DFT results

GFN1-xTB (tight binding) gives Pb8Se7Te (C2/m) (-1% biaxial strain in the (100) plane) an average volume per atom of 26 Å3/atom.

non-SCC DFTB+LJ (tight binding) predicts that a 2D form of BN (remark: without LO-TO splitting) has a top zone-centre optical mode of 1431 cm⁻¹.

BLYP+D3 predicts that Bi3Al2In (#156) has an average volume per atom of 36 Å3/atom.

r2SCAN+rVV10 gives Nb2ZrMo3N6 (#156) a DOS near EF (about ±0.4 eV) of 0.532 states/eV per atom.

PBEsol gives BaSr2Hf3O9 (P-3m1) an electron band mass of 0.46 m₀.

PBE gives Sn2GeSi3N8 (#5) (-0.8% (001) biaxial strain) a unit-cell parameter a of 9.644 Å, a b lattice parameter of 6.869 Å, a c-axis length of 6.819 Å, a ρ of 5.159 g/cm³, a mean nearest-neighbor separation of 1.799 Å and a shortest bond length from N to its first coordination sphere of 1.741 Å.

PBE+D3(BJ) predicts that CdI2-type HfS2 (+1% (0001) biaxial strain) has a softest optical mode frequency at q = 0 (negative if unstable) of 149.9 cm⁻¹, an ε∞ (isotropic average) of 8.750 and a static refractive index n(0) averaged over directions of 2.958. As measured, unstrained HfS2 (P-3m1) has an electronic permittivity of 6.3 (in the basal plane, FTIR micro-reflectance) and a refractive index of 2.49.

GW (G0W0 from PBE) predicts that HfZrO4 (P-4m2) has a theoretical minimum direct energy gap of 6.048 eV.

PBEsol predicts that Al8PAs6Sb (#25) has a ρ of 3.640 g/cm³, a mean nearest-neighbor separation of 2.449 Å, a unit-cell parameter a of 8.089 Å, a b lattice parameter of 8.093 Å, a c-axis length of 5.701 Å and a mean bond length between the Al site and its 4 nearest neighbours of 2.476 Å.

r2SCAN gives Pt3Ru5 (#187) (-1% (0001) biaxial strain) an average volume per atom of 14 Å3/atom.

PBEsol predicts that MnP-type PdSi (Pnma) has a unit-cell parameter a of 5.552 Å, a b lattice parameter of 3.456 Å, a c-axis length of 6.085 Å, a ρ of 7.653 g/cm³, a mean nearest-neighbor separation of 2.432 Å and a shortest interatomic distance involving Pd of 2.432 Å. As measured, it has a = 5.599, b = 3.381, c = 6.133 Å (diffraction, on the paper's own axes) and a density of 7.693 g/cm³ (MnP type, X-ray density).

PBEsol gives TiYO3 (#194) (with the lattice vectors of YScO3) a DOS near EF (about ±0.2 eV) of 0.544 states/eV per atom, a spin polarisation of the electronic states near the Fermi level of 46.89 % and a largest local spin magnetic moment μ_spin of 0.193 μB. Measurements on unstrained TiYO3 (Pnma) find an ordered moment of 0.753 μB (for Ti, 2 K, neutron powder diffraction).

PBE predicts that CoNiSi2 (P4/mmm) (on the lattice of CoPdSi2) has a DOS near EF (about ±0.2 eV) of 0.636 states/eV per atom, an average electron speed at the Fermi level of 3.825 10⁵ m/s, a spin polarisation of the electronic states near the Fermi level of -35.64 % and a largest local spin magnetic moment μ_spin of 0.463 μB.

rev-vdW-DF2 gives MoWTe4 (#187) (-3% (0001) biaxial strain) a strain perpendicular to the (0001) plane of 1.566 %.

PBEsol gives ZrPb3 (I4/mmm) a direction-averaged ωp of 4.800 eV, a free-carrier plasma energy in the c direction of 4.708 eV, a mean ρ0 × λ over crystal directions of 14.03 10⁻¹⁶ Ω m², an ab-plane ρ × λ of 14.38 10⁻¹⁶ Ω m² and a ρ × λ parallel to the c axis of 13.38 10⁻¹⁶ Ω m².

PBE+D3(BJ) gives CdCl2-type NiCl2 (-3% (0001) biaxial strain) an average volume per atom of 19 Å3/atom. In experiments on unstrained NiCl2 (R-3m), the volume is 20.31 Å³/atom (diffraction).

HSE06 predicts that VTaO5 (#6) has a theoretical energy gap of 1.8 eV.

PBEsol predicts that Pt3ZrSi3Ge (#6) (at 12 GPa) has a theoretical energy gap of 0.0 eV.

PET-OMat-S (machine-learned potential) predicts that Si2CGe (#160) has an average volume per atom of 15 Å3/atom.

PBEsol predicts that ScF3 (Pm-3m) has a unit-cell parameter a of 4.026 Å, a ρ of 2.593 g/cm³ and a mean nearest-neighbor separation of 2.013 Å. In experiments on ScF3 (Pm-3m), a = 4.01 Å (cubic, A-site-vacant perovskite) and the density is 2.5 g/cm³.

MACE-MPA-0 (machine-learned potential) gives AlGaN2 (#156) a structural energy difference relative to the Pm form of 3.92 meV per atom.

PBEsol gives Ag3LaBa2O6 (#123) (+3% (110) biaxial strain) (remark: doubtful) a DOS near EF (about ±0.4 eV) of 0.142 states/eV per atom.

LDA predicts that Hf3ZrO8 (#12) (at 6 GPa) has an average volume per atom of 12 Å3/atom.

optB88-vdW gives 2H-SiC (#186) a bulk modulus of 212 GPa. When SiC (phase not stated) is measured, the bulk modulus is 217 GPa (ceramic, hot-pressed).

PBEsol gives a 2D form of WSe2 an electron affinity χ of 3.5 eV.

PBE predicts that MnZrHfSi4 (#63) has a largest local spin magnetic moment μ_spin of 2.000 μB.

WC gives Ni2AuCoSi4 (#6) a theoretical energy gap of 0.0 eV.

MACE-MPA-0 (machine-learned potential) gives SbFeO3 (R3m) (remark: not the ground state; without LO-TO splitting) a top zone-centre optical mode of 599 cm⁻¹.

HSE06 predicts that V2GeO4F2 (Pnma) (+2% biaxial strain in the (100) plane) has a largest local spin magnetic moment μ_spin of 1.521 μB.

PET-OMat-S (machine-learned potential) predicts that willemite-II Si3N4 (I-43d) (at 15 GPa) has an average volume per atom of 9 Å3/atom. In experiments on Si3N4 (P63/m) at ambient pressure, the volume is 10.39 Å³/atom (150 K, diffraction).

MACE-MPA-0 (machine-learned potential) gives SiGe7 (#25) (+2.25% shear deformation between [100] and [010]) (remark: without LO-TO splitting) a top zone-centre optical mode of 346 cm⁻¹.

r2SCAN gives AlGaCu2O4 (#12) (remark: doubtful) an orientationally averaged effective hole mass (harmonic average) of 2.343 m₀.